{"compound": "InAl3P2As2", "space_group": "P-4m2", "system": "+2% uniaxial strain along [110]", "method": "DFT (r2SCAN)", "lowest zone-centre optic mode frequency (negative when imaginary) [cm-1]": 64.28, "orientation-averaged phonon thermal conductivity at 300 K [W/mK]": 21.39, "lattice contribution to the thermal conductivity normal to the c axis at 300 K [W/mK]": 25.78, "κL along the c axis at 300 K [W/mK]": 12.61, "orientation-averaged phonon thermal conductivity at 300 K for isotopically pure material [W/mK]": 21.42}
{"compound": "WN", "space_group": "Pm-3m, #221", "method": "DFT (LDA)", "atomic volume [Å³ per atom]": 11.2, "experiment": "WN (P-6m2): volume = 10.23 Å³/atom (diffraction)"}